With PBE, we obtain for a sheet of zirconium(IV) telluride (ZrTe2) (lattice parameters set to TiTe2 values) a density of states within about 0.2 eV of the Fermi level of 0.405 states/eV per atom.

Calculations on monoclinic MoSn2Te6 [C2/m, #12] with LDA (VWN) yield a density of states within about 0.2 eV of the Fermi level of 0.625 states/eV per atom.

Calculations on manganese aluminium boride MAB phase [Cmmm, #65] (+2.4% uniaxial strain parallel to [100]) with PW91 yield a density of states within about 0.2 eV of the Fermi level of 0.582 states/eV per atom, a spin polarisation near the Fermi level of 22.33 % and a largest spin moment on one atom of 0.302 μB. In experiments on unstrained Mn2AlB2 (Cmmm), the ordered moment is 0.71 μB (for Mn, 1.6 K, neutron powder diffraction).

With PBEsol, we obtain for hexagonal carborundum (SiC) [P63/mmc, #194] a density of states within about 0.2 eV of the Fermi level of 0.116 states/eV per atom and an energy relative to the P3m1 structure of 486.6 meV/atom.

Calculations on Ti2IrPtSi4 [Pm] (+3% biaxial strain in the (100) plane, other dimensions held) with SCAN yield a density of states within about 0.2 eV of the Fermi level of 0.489 states/eV per atom, an energy relative to the unstrained cell of 29.58 meV/atom and a mean in-plane stress, positive in tension of 10.90 GPa.

Calculations on trigonal CuCdInO3 [P3m1, #156] (P = 20 GPa) with PBEsol yield a density of states within about 0.2 eV of the Fermi level of 0.262 states/eV per atom.

Calculations on rhombohedral PbZnSiS4 [R3m, #160] (P = 3 GPa) with PBE+D3(BJ) yield a density of states within about 0.2 eV of the Fermi level of 0.276 states/eV per atom.

With PBE+D3(BJ), we obtain for 3R-tantalum disulphide (R3m (form 1) before relaxation) a density of states within about 0.2 eV of the Fermi level of 0.729 states/eV per atom, a mean Fermi velocity of 2.785 10⁵ m/s, a Drude plasma energy (mean over directions) of 3.039 eV, a Drude plasma energy (in the basal plane) of 3.694 eV, a Drude plasma energy (along c) of 0.647 eV and a resistivity times mean free path, ρλ (mean over directions) of 16.19 10⁻¹⁶ Ω m². When TaS2 (P63/mmc) is measured, the plasma energy is 2.98 eV (roughly, in the basal plane, from the integrated optical conductivity, on a single crystal) and the plasma energy is 2.98 eV (single crystal, in the basal plane, in-plane reflectivity).

Calculations on 1T-TiSe2 [P-3m1] with PBE+D3(BJ) yield a density of states within about 0.2 eV of the Fermi level of 0.313 states/eV per atom, a mean Fermi velocity of 4.188 10⁵ m/s, a Drude plasma energy (mean over directions) of 2.815 eV, a Drude plasma energy (in the basal plane) of 3.093 eV, a Drude plasma energy (along c) of 2.155 eV and a resistivity times mean free path, ρλ (mean over directions) of 30.22 10⁻¹⁶ Ω m². Experiment gives it a plasma energy of 0.992 eV (single crystal, in the basal plane, 300 K, Drude-Lorentz fit to infrared reflectance).

Calculations on hexagonal WHfS2Te2 [P-6m2, #187] (biaxially strained by -3% in the (0001) plane, cell otherwise fixed) with revPBE yield a density of states within about 0.2 eV of the Fermi level of 0.568 states/eV per atom.

Calculations on tetragonal CdSnTe2 [P4mm, #99] with LDA (VWN) yield a density of states within about 0.2 eV of the Fermi level of 0.434 states/eV per atom.

Calculations on tetragonal Sr2ZrNbO6 [I4/m, #87] (+2.4% (100) biaxial strain) with PBEsol yield a density of states within about 0.2 eV of the Fermi level of 0.253 states/eV per atom.